First-principles data

compound & space group & system & expt. & functional & remark & result \\
\hline
tetragonal rutile SnO2 & - & (001) plane strained biaxially by +3% & unstrained SnO2 (P42/mnm): volume = 11.91 Å³/atom (diffraction) & DFT (PBEsol) & - & mean atomic volume 12.7 Å3/atom \\
Mg3Sb2 & P-3m1 & P = 2 GPa & Mg3Sb2 (α, P-3m1) at ambient pressure: band gap = 0.82 eV (298 K) & PBE0@PBE & - & theoretical band gap 1.11 eV \\
IrAgCu2 & I-4m2 & - & - & DFT (PBEsol) & - & lowest zone-center optical phonon frequency (negative if imaginary) 130.1 1/cm; phonon-limited basal-plane resistivity at room temperature 24.92 μΩ-cm; ρph(300 K) along c 37.87 μΩ-cm; electron-phonon interaction constant lambda 0.249; 300 K electron mean free path 8.243 nm \\
TiNb3 & P4/mmm & in the unit cell of TiW3 & - & DFT-LDA & - & density of states within about 0.2 eV of the Fermi energy 1.531 states/eV per atom; mean magnitude of the group velocity on the Fermi surface 4.315 10⁵ m/s \\
wurtzite ZnSe & P63mc & - & volume = 22.39 Å³/atom (diffraction) & DFT (PBE) & - & mean atomic volume 23.6 Å3/atom \\
SrMg2Bi2 & P-3m1 & - & - & PBE0@PBE & - & theoretical lowest direct bandgap 1.741 eV \\
HfTiN2 & P4/mmm & m/n superlattice, m = 1, n = 1 & - & MACE-MPA-0 (machine-learned potential) & - & mean atomic volume 10.8 Å3/atom \\
O3-NaRhO2 & - & - & - & DFT (PBEsol) & - & arithmetic mean of the Voigt and Reuss shear moduli 70.50 GPa; modulus of elasticity (Hill average) 179.1 GPa; single-crystal elastic constant C11 283.9 GPa; single-crystal elastic constant C12 92.32 GPa; single-crystal elastic constant C13 74.79 GPa \\
SrRh2P2 & I4/mmm & - & - & DFT (PBEsol) & - & mean atomic volume 17.8 Å3/atom \\
K2NiF4-type Ba2SnO4 & - & uniaxially strained by +0.8% along [001] & unstrained Ba2SnO4 (I4/mmm): volume = 16.17 Å³/atom (diffraction) & rigid-ion Morse (force field) & - & mean atomic volume 16.4 Å3/atom \\
AgGaS2 & I-42d & on the lattice of AgInS2 & unstrained AgGaS2 (I-42d): band gap = 2.73 eV & HSE06@PBE & - & theoretical lowest direct bandgap 1.714 eV \\
Li4ZnCd3As4 & P-43m & - & - & DFT (PBEsol) & doubtful: the gap is so narrow that the bands may be crossed or inverted & theoretical band gap 0.12 eV \\